Simulation summary

With AM05, we obtain for CoPd3Ni2Si3 (I-4m2) a density of states within about 0.2 eV of the Fermi level of 0.667 states/eV per atom. Calculations on SrSc$_{2}$SnO$_{6}$ (R32) with PET-MAD-S 1.6 (machine-learned potential) yield a volume of 12.9 Å³ per atom. Calculations on LiNi$_{2}$Sn (Fm-3m) with PET-OMat-S (machine-learned potential) yield a volume of 13.4 Å³ per atom. Experimentally, it has a volume of 13.25 Å³/atom (diffraction). With hybrid DFT (HSE06), we obtain for Al$_{2}$CTe (R3m) a calculated band gap of 0.48 eV. With CHGNet 0.3.0 (machine-learned potential), we obtain for Cd$_{2}$Mg$_{2}$S$_{3}$Te (Pmmm) (2 GPa) a volume of 21.2 Å³ per atom. Calculations on CuAgCl$_{2}$ (P-4m2) (1 GPa) with PBE+D4 yield a lowest optical phonon at the zone centre (negative if imaginary) of -62.45 cm⁻¹. Calculations on Ti2TaAg3 (P4/mmm) with DFT (PBEsol) yield a density of states within about 0.2 eV of the Fermi level of 1.034 states/eV per atom. With DFT (r2SCAN), we obtain for Cd3SeTe2 (C222) a lattice constant a of 4.527 Å, a lattice constant b of 7.612 Å, a lattice constant c of 10.27 Å, a density of 6.303 g/cm³, a mean distance to the nearest neighbour of 2.787 Å and a shortest distance from Se to its first shell of neighbours of 2.725 Å. With hybrid DFT (HSE06), we obtain for vacancy-ordered double perovskite cesium hexachlorostannate (Fm-3m) a calculated smallest direct gap of 3.978 eV. As measured, it has an optical gap of 4.4 eV (cubic vacancy-ordered perovskite, powder, optical absorption). Calculations on marcasite-type RuAs2 (Pnnm) (+2% biaxial strain in the (001) plane) with HSE06@PBE yield a calculated band gap of 0.98 eV. In the lab, unstrained RuAs2 (Pnnm) shows a band gap of 0.69 eV (powder, temperature-dependent resistivity). With MACE-MPA-0 (machine-learned potential), we obtain for Hg$_{4}$STe$_{2}$Se (Pmm2) a volume of 33.0 Å³ per atom. Calculations on CdHg4Se5 (I-4m2) with rev-vdW-DF2 yield a volume of 30.5 Å³ per atom. With PBE+D3(BJ), we obtain for Hg2AsCl (R3m) (remark: doubtful) a mean Fermi velocity of 3.214 10⁵ m/s. With PBE+D3(BJ), we obtain for Sn (Ia-3) a density of states within about 0.2 eV of the Fermi level of 0.270 states/eV per atom. Calculations on MgBa2TeO6 (Fm-3m) with SevenNet-l3i5 (machine-learned potential) yield a lowest optical phonon at the zone centre (negative if imaginary) of 117.0 cm⁻¹. With DFT (PBE), we obtain for Sn$_{3}$S$_{2}$ (P2$_{1}$/m) a volume of 27.1 Å³ per atom.